CaGaGeH [P3m1] (under biaxial strain of +2% in the (0001) plane, other dimensions fixed) was studied in PBE, where its shortest distance from Ca to its first shell of neighbours equals 2.471 Å and its longest distance from Ca to its first shell of neighbours equals 2.471 Å.
Within r2SCAN, AuMn [Pm3̄m] is found to have a volume of 16.5 Å³/atom.
Within PBE+D3(BJ), ordered Mg₀.₅Zn₀.₅O [R3̄m] (+2% isotropic strain within the (0001) plane) is found to have a calculated smallest direct gap of 2.762 eV. Measurements on Mg0.5Zn0.5O (alloy, P63mc) find a band gap of 4.5 eV (film).
Au₃In₂ [P3̄m1] (+0.5% [112̄0] uniaxial strain) was studied in PBE, where its mean transverse strain equals -0.241 %.
Within PBE, PbSnSTe [P4/mmm] (at 1.5 GPa) is found to have a calculated band gap of 0.00 eV.
Within AM05, YPd₂B₂C [I4/mmm] is found to have a density of states within about 0.2 eV of the Fermi level of 0.446 states/eV per atom.
Within AM05, PbCuH₄ [P4/mmm] is found to have a volume of 9.6 Å³/atom.
Within EAM (force field), B2 NiAl [Pm-3m] (-1.6% uniaxial strain along [001]) (remark: without LO-TO splitting) is found to have a highest zone-center phonon frequency of 325 cm-1.
Within rSCAN, Sn3TeSe5 [P31m] is found to have a calculated band gap of 0.52 eV.
PtCuAl₃ [P3̄m1] was studied in PBE, where its formation energy equals -0.62 eV/atom.
Ag₂NiGeO₄ [Pmm2] (under biaxial strain of +2% in the (001) plane, other dimensions fixed) was studied in vdW-DF2, where its net magnetic moment equals 0.12 μB/atom.
Within r2SCAN, NaTl-type LiCd is found to have a density of states within about 0.2 eV of the Fermi level of 0.315 states/eV per atom and a mean Fermi velocity of 10.88 10⁵ m/s.
Within PBE, KNa2SbCl6 [P4/m] is found to have a volume of 32.0 Å³/atom.
Within PBE+D3, ordered CdSe₀.₅Te₀.₅ [P4̄m2] (remark: doubtful: it includes the strain energy of another functional's geometry) is found to have an energy relative to the Pmc21 structure of 0.69 meV/atom.
FeB₂ [Pnma] (-2% isotropic strain within the (010) plane) was studied in r2SCAN (remark: without LO-TO splitting), where its highest zone-center phonon frequency equals 950 cm-1.
CdHgZnSe₃ [P3m1] (constrained to the CdHgZnS₃ lattice) was studied in HSE06, where its calculated band gap equals 1.17 eV.
Within LDA, 1T-PtS₂ (remark: doubtful: it relaxed to a cell whose proportions differ from the given one's by over 8%; without LO-TO splitting) is found to have a highest zone-center phonon frequency of 349 cm-1. In the lab, PtS2 (P-3m1) shows a highest zone-centre phonon of 343 cm⁻¹ (film, Raman).
Within PBEsol, Cu₄Ti₃Al [Im3̄m] is found to have a density of states within about 0.2 eV of the Fermi level of 0.874 states/eV per atom.
Within mBJ, MgZn4S4Se [R3m] is found to have a mean electron effective mass of 0.27 m_e.
Within rSCAN, hematite (Fe₂O₃) (remark: doubtful: the run may have ended in a false, metastable or unconverged electronic or spin state) is found to have a largest spin moment on one atom of 3.989 μB. Experiment gives it an ordered moment of 4.9 μB (hematite, for Fe, bulk).
Ge2SbScTe5 [P3m1] (+2% uniaxial strain along [1-100]) was studied in rev-vdW-DF2, where its hole mass (harmonic mean over directions) equals 0.142 m_e, its energy relative to the unstrained cell equals 1.962 meV/atom and its uniaxial stress, positive in tension equals 0.996 GPa.
fluorite-type SiO₂ was studied in WC, where its energy relative to the P41212 structure equals 939.3 meV/atom.
Within PBEsol, YSc₂F₉ [Cmmm] is found to have a shear modulus (Hill average) of 36.83 GPa, a Young's modulus (Hill average) of 97.04 GPa, a Poisson's ratio (Hill average) of 0.318, a longitudinal speed of sound in a polycrystal of 7.079 km/s and a transverse speed of sound in a polycrystal of 3.661 km/s.
Within r2SCAN, Cd₅ZnS₃Se₃ [P3m1] (-0.5% isotropic strain within the (0001) plane) is found to have a lattice constant a of 4.163 Å, a lattice constant c of 20.77 Å, a density of 5.116 g/cm³, a mean distance to the nearest neighbour of 2.527 Å, a shortest distance from Cd to its first shell of neighbours of 2.535 Å and a longest distance from Cd to its first shell of neighbours of 2.650 Å.